{"formula": "InF3", "sg": "R-3c, No. 167", "case": "geometry optimized from trigonal R32", "xc": "vdW-DF-C09", "calculated lowest direct bandgap [eV]": 3.768, "experiment": "band gap = 8.2 eV"}
{"formula": "LiNbO3", "sg": "R3m", "xc": "DFT (LDA)", "calculated lowest direct bandgap [eV]": 3.662, "experiment": "LiNbO3 (R3c): smallest direct gap = 4.0 eV (single crystal, 298 K, direct transition)"}
{"formula": "24R-SiC", "xc": "GFN1-xTB (tight binding)", "calculated lowest direct bandgap [eV]": 2.821, "experiment": "SiC (3C, F-43m): smallest direct gap = 6.0 eV (298 K)"}
{"formula": "ordered Cd0.75Zn0.25Se", "sg": "P3m1, No. 156", "xc": "PW91", "calculated lowest direct bandgap [eV]": 0.681}
{"formula": "MgGeO3", "sg": "P4mm", "xc": "PBE0@PBE", "calculated lowest direct bandgap [eV]": 4.778, "experiment": "MgGeO3 (Pbca): optical gap = 5.68 eV (polycrystal, 295 K, diffuse reflectance)"}
{"formula": "TlPbI3", "sg": "Pm-3m, No. 221", "xc": "DFT (LDA)", "calculated lowest direct bandgap [eV]": 0.945, "experiment": "TlPbI3 (Cmcm): band gap = 2.3 eV"}
{"formula": "GeSe2", "sg": "Fdd2, No. 43", "case": "+0.75% (001) biaxial strain", "xc": "DFT (LDA)", "calculated lowest direct bandgap [eV]": 1.318, "experiment": "unstrained GeSe2 (P21/c): band gap = 2.5 eV (crystalline)"}
{"formula": "ordered InCl0.5Br0.5", "case": "two-dimensional structure, +1% in-plane biaxial strain", "xc": "HSE06@PBE", "calculated lowest direct bandgap [eV]": 3.131}